DFT results

GaAlP2 (P3m1), (11-20) surface, 3.8 Å film by HSE06@PBE => E_vac − E_CBM 3.48 eV
YScInN3 (I4mm), (110) surface, 7.0 Å film by PBEsol => E_vac − E_CBM 2.89 eV
O2 Si1(010) surface (Cc, monoclinic), thickness t = 4.4 Å by PBE+D3(BJ) => E_vac − E_CBM 2.98 eV [lab value: O2 Si1 (amorphous): electron affinity 0.9 eV (298 K)]
Bi2 In1 Sb1 Te6, V_Te^{0} center (next to 1 Bi and 2 Sb) in a sheet, supercell of 20 atoms by LAK (remark: doubtful) => E_vac − E_CBM 4.21 eV
Al5 Ga1 Se6, freestanding sheet by PBE+D3 (remark: doubtful) => E_vac − E_CBM 3.55 eV
CdCl2 (R-3m), sheet, 4 layers by LDA => E_vac − E_CBM 4.85 eV
O1 S1 Sr2(11-20) surface (R-3m, rhombohedral), thickness t = 7.8 Å by PBE0@PBE => E_vac − E_CBM 1.35 eV
Mg3SSeTe (Imm2), (100) surface, 4.3 Å film by PBE+D3(BJ) (remark: doubtful: the cells may differ in a second way, such as a distortion that only some of them made, so their differences needn't come from the stated change) => E_vac − E_CBM 2.69 eV
Rb2SiF6 (Fm-3m), (110) surface, 12.2 Å film by PBE => E_vac − E_CBM 1.52 eV
Cl4 Mn1 Na2(010) surface (Pbam, orthorhombic), thickness t = 17.6 Å by PBEsol => E_vac − E_CBM 3.30 eV
ordered Sn0.5Ge0.5O2(110) surface (I41md, tetragonal), thickness t = 9.4 Å by PBE => E_vac − E_CBM 6.46 eV
Pb1 S3 Sn1, freestanding sheet by SCAN (remark: doubtful) => E_vac − E_CBM 6.58 eV
Br2 Cd1, freestanding sheet by r2SCAN => E_vac − E_CBM 3.66 eV
Hf2 S3 Se4 Sn2 Te1, freestanding sheet by LDA (remark: doubtful) => E_vac − E_CBM 6.00 eV
O8 Pb1 Sn3(100) surface (Cmmm, orthorhombic), thickness t = 10.2 Å by PBE+D3 => E_vac − E_CBM 6.63 eV
O5 Ta2(010) surface (Cmmm, orthorhombic), thickness t = 6.6 Å by PBE => E_vac − E_CBM 3.71 eV [lab value: O5 Ta2 (phase not stated): electron affinity 3.3 eV]
TlSe-type InTlTe2(101) surface (I4/mcm, tetragonal), thickness t = 10.8 Å by optB88-vdW (remark: doubtful: the cells may differ in a second way, such as a distortion that only some of them made, so their differences needn't come from the stated change) => E_vac − E_CBM 4.11 eV
Ag1 Cl1 Li3 P1(11-20) surface (R3m, rhombohedral), thickness t = 3.5 Å by HSE06@PBE => E_vac − E_CBM 1.85 eV
ordered AlP0.5As0.5(11-20) surface (R3m, rhombohedral), thickness t = 7.9 Å by r2SCAN => E_vac − E_CBM 4.20 eV
Mo1 S1 Se1 (P-3m1, trigonal), freestanding sheet, number of layers: 2 by PBE+D3(BJ) => E_vac − E_CBM 3.68 eV
α-NaS (P-62m), (10-10) surface, 11.1 Å film by HSE06 => E_vac − E_CBM 2.98 eV
matlockite-type BiOCl, freestanding sheet, number of layers: 3 by PBE+D3(BJ) => E_vac − E_CBM 4.81 eV
InAl2Sb3 (P3m1), (11-20) surface, 6.6 Å film by HSEsol => E_vac − E_CBM 4.76 eV
S2 Sn1, freestanding sheet by PBEsol => E_vac − E_CBM 5.20 eV
2H-WS2, freestanding sheet, number of layers: 2 by LDA => E_vac − E_CBM 4.21 eV [lab value: WS2 (R3m): electron affinity 3.62 eV (film, 1 layer, inverse photoemission with UPS)]
Al1 Ga1 N3 Sc1(110) surface (I4mm, tetragonal), thickness t = 6.5 Å by PBE => E_vac − E_CBM 2.62 eV
Sn2S3Se (Cm), sheet, 1 layer by PBE+D3(BJ) (remark: doubtful) => E_vac − E_CBM 5.13 eV
HgZnSSe (P3m1), (11-20) surface, 4.0 Å film by PBEsol => E_vac − E_CBM 3.80 eV
AlN, (11-20) film, about 8 Å thick, with In for the outermost Al by PBE => E_vac − E_CBM 3.98 eV
Ge2 Pb1 Si1(11-20) surface (P3m1, trigonal), thickness t = 8.3 Å by r2SCAN => E_vac − E_CBM 4.45 eV
Nb2 S5 (Pmmn, orthorhombic), freestanding sheet, number of layers: 2 by rVV10 => E_vac − E_CBM 5.90 eV
rhombohedral Sb2Te3, freestanding sheet, number of layers: 2 by LDA => E_vac − E_CBM 4.62 eV